According to PBEsol, Zr3Sn [Fm-3m, no. 225] has a density ρ of 7.627 g/cm^3, a mean nearest-neighbor separation of 3.027 Å, a lattice parameter a of 6.991 Å and a Zr-site bond length averaged over the 8 nearest neighbours of 3.027 Å.
According to HSE06@PBE, Sr2PbZrO6 [Fm-3m, no. 225] has a calculated bandgap of 4.44 eV.
According to LDA, L10 NiCu ((100) plane strained biaxially by +4.5%) has a ⟨vF⟩ of 2.886 10⁵ m/s, an elastic strain energy of 46.25 meV atom⁻¹ and an average of the two in-plane principal stresses (tension taken as positive) of 14.63 GPa.
According to PBEsol, La2Au4CdGe [R-3m] (+0.8% biaxial strain in the (10-10) plane) has a volume of 22.3 Å³ per atom.
According to PET-MAD-S 1.6 (machine-learned potential), ordered Hf0.5Zr1.5MoN3 [P-3m1, no. 164] ((11-20) plane strained biaxially by -0.5%) has a volume of 11.6 Å³ per atom.
At the rigid-ion Morse (force field) level, ordered Mg0.8Zn0.2O [I4/mmm, no. 139] shows a lowest optical-branch frequency at the BZ center (negative for an imaginary mode) of 127.5 1/cm.
At the PBEsol level, 2H-BaMnO3 [P63/mmc, no. 194] ((0001) plane strained biaxially by +1.5%) shows a volume of 13.9 Å³ per atom. Experimentally, unstrained BaMnO3 (P63/mmc) has a volume of 13.54 Å³/atom (diffraction).
At the CHGNet 0.3.0 (machine-learned potential) level, Ni shows a polycrystalline longitudinal sound velocity of 5.826 km s⁻¹, a transverse acoustic velocity vT in polycrystalline form of 2.753 km s⁻¹ and a Debye temperature ΘD from the average sound velocity of 417.9 K. Measurements on it find a longitudinal speed of sound of 5.63 km/s (polycrystal, 293 K), a transverse speed of sound of 3000 m/s (298 K) and a Debye temperature of 441 K.
At the PBEsol level, ordered Ta0.5Nb0.5C [R-3m, no. 166] (under uniaxial strain of -0.75% in the [1-100] direction) shows a volume of 10.9 Å³ per atom.
At the r²SCAN level, ordered Sn0.5Si0.5O2 [P21/c, no. 14] shows an E_form of -2.31 eV per atom.
At the PBE level, ScFeGe [P-62m, no. 189] shows a magnetic moment per atom of 0.60 Bohr magnetons per atom.
At the PET-OMAD-S+D3(BJ) (machine-learned potential) level, ordered WS1.5Se0.5 [Cm, no. 8] ((100) plane strained biaxially by +1%) shows a volume of 17.3 Å³ per atom.
According to r²SCAN, ordered AlIn0.5Ga0.5Se3 [R3, no. 146] has a calculated bandgap of 0.93 eV.
At the GFN1-xTB (tight binding) level, B6N3AsP2 [Cm, no. 8] (+3% biaxial strain parallel to (001), zero out-of-plane strain) shows a calculated bandgap of 1.17 eV.
At the LAK level, Rb2CsScF6 [I4/m, no. 87] ((110) plane strained biaxially by +1.2%) (remark: doubtful) shows a harmonic average of the effective mass of holes over crystal directions of 3.473 m0.
At the vdW-DF-cx level, LiCdH2 [P4/mmm, no. 123] shows a volume of 11.6 Å³ per atom.